First-principles data

crystal  space group  system  measured  theory  remark  result
AlSb (aluminium antimonide)  -  (110) facet, 19.8 Å thick film  bulk AlSb (F-43m): smallest direct gap 2.2 eV  HSE06@PBE  -  theoretical Eg (direct) 1.873 eV
VCrMo2N4(11-20) surface  P-3m1  4.2 Å thick film  -  revPBE  doubtful: it includes the strain energy of another functional's geometry  specific surface energy 2.31 J/m^2
Ga2InSb3  P3m1  -  -  DFT-PBEsol  -  unit-cell edge length a 4.424 angstrom; unit cell dimension c 10.84 angstrom
Ba2Pd4BiAs3  I4mm  -  -  SevenNet-0 (machine-learned potential)  -  compression modulus 35 GPa
spinel MnIn2O4  -  -  a = 9.007 Å (powder)  DFT-PBEsol  -  unit-cell edge length a 9.013 angstrom
Bi3SbTe6  R3m  As-on-Te substitution (site 4 of 6), 16.7% As doping  -  r²SCAN+D3(BJ)  -  unit-cell edge length a 4.277 angstrom; unit cell dimension c 60.69 angstrom; average of the 3 shortest interatomic distances from the doping site 2.845 angstrom; ΔV_atom/V_atom -6.752 %
In2Ga2SSe3  Cm  2D sheet, 1L nanosheet  -  PBE+D3(BJ)  doubtful  electron affinity χ 4.22 eV
B20 cobalt monosilicide  -  neutral O interstitial, 32-atom simulation cell, Co-rich chemical potentials  -  DFT-PBEsol  -  E_form 2.38 eV
TiSn3S8  R-3m  neutral S vacancy (next to 3 Sn), 24-atom cell, from the pure elements  -  DFT-PBEsol  -  E_form 1.10 eV
InAl2Sb3  I-4m2  -  -  WC  doubtful: it includes the strain energy of another functional's geometry  ΔHf -0.11 eV per atom
W3Se5S  -  2D sheet  -  DFT-PBEsol  doubtful  electron affinity χ 3.46 eV
Hf2TiN3  Immm  -  -  DFT-PBE  -  average volume per atom 11.1 A^3/atom